Simulation summary

CeCuGe [P63/mmc] was studied in PBEsol, where its DOS near EF (about ±0.4 eV) equals 2.840 states/eV per atom, its spin polarisation near the Fermi level equals 55.97 % and its highest spin magnetic moment among all atomic sites equals 0.681 μ_B. Experiment gives it an ordered moment of 1.11 μB (for Ce, 1.5 K, neutron powder diffraction). Within SCAN+rVV10, a (001) surface slab of V-Mo compound VMo11 (parent-cubic {110} orientation, thickness of about 13 Å, with replacement of the outermost molybdenum by tungsten) is found to have a vacuum work function of 4.99 eV. A neutral Se vacancy (next to 3 Hg and 1 Zn) in Hg2ZnSe3 [P3m1] (24-atom cell, from the pure elements) was studied in SevenNet-l3i5 (machine-learned potential), where its defect formation enthalpy ΔHf equals 1.61 eV. sodium aluminum scandium selenide (Na2AlScSe4) [P2/m, No. 10] was studied in HSE06, where its V/N equals 22.1 Å^3/atom. Within PBEsol, the (11-20) surface of InSnBi [P3m1] (3.4 Å film) (remark: doubtful) is found to have a DOS near EF (about ±0.2 eV) of 0.538 states/eV per atom. tungsten titanium sulfide (WTi2S6) [P-31m, No. 162] was studied in HSE06 (remark: doubtful: it includes the strain energy of another functional's geometry), where its formation energy from the elements equals -0.95 eV atom⁻¹. Within DSH, Ba at the Na position in sodium hexafluorobismuthate [R-3, No. 148] (1-in-4 replacement) (remark: doubtful) is found to have a calculated largest energy gap near the Fermi level of 6.234 eV and a M_tot per cell of 1 μ_B. Within r2SCAN, a neutral P-on-In antisite (next to 4 P) in In2Al4P5Sb [P3m1] (36-atom cell, from the pure elements) is found to have a defect formation enthalpy ΔHf of 2.58 eV.